Simulation summary

AlBAs₂ [R3m, No. 160] (uniaxially strained by +1.5% along [0001]) was studied in LDA, where its strain energy per atom equals 2.689 meV atom⁻¹ and its stress along the uniaxial loading direction (positive for tension) equals 3.214 GPa. Cd₂ZnS₃ [I4̄m2, No. 119] (biaxially strained by +3% in the (001) plane) was studied in PET-OMat-S (machine-learned potential), where its strain energy per atom equals 7.388 meV atom⁻¹ and its average in-plane stress (σ_xx + σ_yy)/2 (tensile > 0) equals 1.595 GPa. Within PET-OMat-S (machine-learned potential), beta-Mn₂V₂O₇ [C2/m, No. 12] (biaxially strained by +3% in the (100) plane) is found to have a V/N of 13.6 A^3/atom. When unstrained Mn2V2O7 (C2/m) is measured, the volume is 12.85 Å³/atom (diffraction). Co2ZnSn [P4/mmm] (spins ferromagnetic) was studied in GGA-PBEsol, where its net spin moment equals 0.09 μB/atom. TaNbN₂ [P3m1, No. 156] was studied in MACE-MPA-0 (machine-learned potential), where its V/N equals 12.8 A^3/atom. Within r²SCAN, IrAl₃ [R3̄m, No. 166] (uniaxially strained by -2.4% along [11̄00]) (remark: doubtful) is found to have a mean magnitude of the group velocity on the Fermi surface of 6.816 10⁵ m/s. Within GGA-PBEsol, In4Al3P3As4 [R3m] (+1% biaxial strain in the (0001) plane, other dimensions held) is found to have a calculated energy band gap of 0.37 eV. Within GGA-PBE, TaP [P6₃/mmc, No. 194] is found to have a density of electronic states g(E) within roughly 0.2 eV on either side of the Fermi level of 0.360 states/eV per atom and a mean magnitude of the group velocity on the Fermi surface of 3.674 10⁵ m/s. Within LDA, SnSi₂ [P6/mmm, No. 191] is found to have a density of electronic states g(E) within roughly 0.2 eV on either side of the Fermi level of 0.553 states/eV per atom and a mean magnitude of the group velocity on the Fermi surface of 10.93 10⁵ m/s. Within SevenNet-0 (machine-learned potential), HfZr2Ti3N6 [P3m1] (-0.5% biaxial strain in the (11-20) plane) is found to have a strain energy per atom of 0.680 meV atom⁻¹ and an average in-plane stress (σ_xx + σ_yy)/2 (tensile > 0) of -2.020 GPa. Within GGA-PBEsol, Cd₃SSeTe [P3m1, No. 156] (-3% biaxial strain in (112̄0), no Poisson relaxation) is found to have an average in-plane stress (σ_xx + σ_yy)/2 (tensile > 0) of -3.796 GPa. Within LDA, 1T-NiTe₂ [P3̄m1, No. 164] (biaxially strained by -0.75% in the (101̄0) plane) is found to have a calculated energy band gap of 0.00 eV. Experimentally, unstrained NiTe2 (P-3m1) has a band gap of 0 eV (a metal, no gap). EuGe2 [P-3m1] was studied in GGA-PBE (remark: doubtful), where its density of electronic states g(E) within roughly 0.2 eV on either side of the Fermi level equals 0.385 states/eV per atom and its spin polarisation of the electronic states near the Fermi level equals 56.33 %. wurtzite BeTe was studied in GFN1-xTB (tight binding), where its elastic stiffness coefficient c44 equals 49.70 GPa. Within optB88-vdW, Ti₃HfCN₃ [R3m, No. 160] (remark: doubtful: it includes the strain energy of another functional's geometry) is found to have a formation enthalpy of -1.89 eV/atom. In₅AlP₆ [Cm, No. 8] was studied in GGA-PBEsol, where its formation enthalpy equals -0.26 eV/atom. Fe₃Co₃Ga₂C [P4mm, No. 99] (pressure: 3 GPa) was studied in GGA-PBE, where its net spin moment equals 0.81 μB/atom. Sb₄SeTe₅ [P1, No. 1] was studied in r²SCAN+D3(BJ), where its maximum distance from Se to its first-shell neighbors equals 2.854 angstrom. B3 BeSe (uniaxially strained by +2% along [110]) was studied in GGA-PBEsol, where its strain energy per atom equals 2.707 meV atom⁻¹ and its stress along the uniaxial loading direction (positive for tension) equals 2.587 GPa. IrNi₃Si₄ [Pm, No. 6] was studied in TPSS, where its density of electronic states g(E) within roughly 0.2 eV on either side of the Fermi level equals 0.272 states/eV per atom. Within GGA-PBE, rock-salt CsCl [Fm-3m] (+1% uniaxial strain along [111]) is found to have a calculated energy band gap of 4.84 eV. Experiment gives unstrained CsCl (Pm-3m) a band gap of 8.3 eV. Within WC, TaW4 [Fmmm] (remark: doubtful: it includes the strain energy of another functional's geometry) is found to have a formation enthalpy of -0.05 eV/atom. GaAl₃N₄ [P3m1, No. 156] (biaxially strained by +3% in the (0001) plane) was studied in GGA-PBEsol, where its a equals 3.224 angstrom, its lattice parameter c equals 9.904 angstrom, its ρ_calc equals 3.851 g cm⁻³, its mean nearest-neighbour (NN) spacing equals 1.917 angstrom, its smallest first-neighbour distance of nitrogen equals 1.905 angstrom and its maximum distance from N to its first-shell neighbors equals 1.976 angstrom. Within PET-OMat-S (machine-learned potential), HgCdS₂ [P3m1, No. 156] is found to have a V/N of 26.6 A^3/atom.